DFT results

rutile WO<sub>2</sub>, +1.2% biaxial strain in the (001) plane / PBEsol / lattice constant a: 5.026 Å / lattice constant c: 2.658 Å / density: 10.68 g/cm³ / mean distance to the nearest neighbour: 1.989 Å / shortest distance from O to its first shell of neighbours: 1.989 Å / longest distance from O to its first shell of neighbours: 2.054 Å [lab value: unstrained WO2 (P21/c): density = 10.8 g/cm³]
intermetallic ErCoAl (Amm2) / PBE / lattice constant a: 8.384 Å / lattice constant b: 5.355 Å / lattice constant c: 9.156 Å
intermetallic PtFe (R-3m), -3% biaxial strain in the (0001) plane / PBEsol (remark: not the ground state) / lattice constant a: 2.604 Å / lattice constant c: 26.18 Å / density: 16.27 g/cm³ / mean distance to the nearest neighbour: 2.540 Å / shortest distance from Pt to its first shell of neighbours: 2.604 Å / longest distance from Pt to its first shell of neighbours: 2.902 Å [lab value: unstrained PtFe (P4/mmm): density = 15.5 g/cm³ (equiatomic permanent-magnet alloy)]
CuBS2 (I-42d), -2.4% biaxial strain in the (001) plane / PBEsol / lattice constant a: 4.827 Å / lattice constant c: 9.241 Å / density: 4.271 g/cm³ / mean distance to the nearest neighbour: 2.000 Å / shortest distance from S to its first shell of neighbours: 1.929 Å / longest distance from S to its first shell of neighbours: 1.929 Å [lab value: unstrained CuBS2 (I-42d): a = 5.044, c = 8.947 Å (powder X-ray diffraction)]
zirconium iron germanide Zr<sub>2</sub>Fe<sub>3</sub>Ge (P6<sub>3</sub>/mmc), no spin / PBE / lattice constant a: 5.048 Å / lattice constant c: 7.849 Å / density: 8.102 g/cm³ / mean distance to the nearest neighbour: 2.543 Å [lab value: Zr2Fe3Ge (MgZn2 type, P63/mmc): a = 5.02, c = 8.169 Å]
MoTaSe<sub>2</sub>Te<sub>2</sub> (P-6m2), -1.2% uniaxial strain along [1-100] / rev-vdW-DF2 / lattice constant a: 3.456 Å / lattice constant c: 13.50 Å / density: 8.143 g/cm³ / mean distance to the nearest neighbour: 2.661 Å / shortest distance from Mo to its first shell of neighbours: 2.718 Å / longest distance from Mo to its first shell of neighbours: 2.726 Å
14H-SiC / PBE / lattice constant a: 3.094 Å / lattice constant c: 35.41 Å / density: 3.175 g/cm³ / mean distance to the nearest neighbour: 1.894 Å / shortest distance from Si to another atom: 1.894 Å [lab value: a = 3.08, c = 35.277 Å (diffraction); SiC (phase not stated): density = 3.21 g/cm³ (pore-free)]
LaNdBi2 (R-3m), -1.5% biaxial strain in the (0001) plane / PBE / lattice constant a: 4.593 Å / lattice constant c: 23.35 Å / density: 8.186 g/cm³ / mean distance to the nearest neighbour: 3.279 Å / shortest distance from La to its first shell of neighbours: 3.309 Å / longest distance from La to its first shell of neighbours: 3.309 Å
strontium chloride SrCl<sub>2</sub> (Pnnm) / r2SCAN / lattice constant a: 6.604 Å / lattice constant c: 4.474 Å / density: 2.666 g/cm³ / mean distance to the nearest neighbour: 2.897 Å / shortest distance from Sr to another atom: 2.897 Å [lab value: SrCl2 (fluorite, Fm-3m): density = 3.052 g/cm³ (300 K, X-ray density)]
copper gallium sulfide CuGaS<sub>2</sub> (P3m1), -2% biaxial strain in the (0001) plane / PBEsol / lattice constant a: 3.652 Å / lattice constant c: 6.209 Å / density: 4.572 g/cm³ / longest distance from S to its first shell of neighbours: 2.361 Å [lab value: unstrained CuGaS2 (gallite, chalcopyrite type, I-42d): density = 4.37 g/cm³ (from X-ray cell)]
intermetallic NdRe<sub>2</sub>Fe<sub>10</sub> (Immm) / PBE / lattice constant a: 4.684 Å / lattice constant b: 8.534 Å / lattice constant c: 8.712 Å
magnesium zinc oxide Mg<sub>2</sub>ZnO<sub>3</sub> (P-3m1), -2.4% biaxial strain in the (0001) plane / PBEsol / lattice constant a: 2.925 Å / lattice constant c: 7.402 Å / density: 4.905 g/cm³ / mean distance to the nearest neighbour: 2.081 Å / shortest distance from Zn to its first shell of neighbours: 2.119 Å / longest distance from Zn to its first shell of neighbours: 2.119 Å